formula, symmetry, lab value, method, remark, average volume per atom [Å³ per atom]
cubic Ba2ZrTaO6, "Fm-3m, #225", -, DFT (PBEsol), -, 14.0
trigonal MoSeTe, "P3m1, #156", -, rev-vdW-DF2, -, 22.8
InAlGa2O6, R3, -, DFT (PBEsol), -, 10.2
orthorhombic TiTaMo2, "Imm2, #44", -, PET-OMAD-S (machine-learned potential), -, 15.9
α-ZnAl2S4, -, volume 17.88 Å³/atom (diffraction), DFT (PBE), -, 18.3
monoclinic CdHg5Se5S, "Pm, #6", -, DFT (PBE), -, 29.9
trigonal PbAs2O6, "P-31m, #162", -, DFT (LDA), -, 12.3
orthorhombic Li3AgPd2H4, "Amm2, #38", -, DFT (PBE), doubtful: it relaxed to a cell whose proportions differ from the given one's by over 8%, 10.5
MgZnO2, P4/mmm, -, PBE+D3, -, 9.7
trigonal PdPtTe2, "P-3m1, #164", -, PET-OMAD-S (machine-learned potential), -, 21.4
ilmenite-type LiTaO3, "R-3, #148", "LiTaO3 (R3c): volume 10.57 Å³/atom (293 K, diffraction)", MACE-MPA-0 (machine-learned potential), -, 11.6
antifluorite Mg2Ge, Fm-3m, -, DFT (PBE), -, 23.0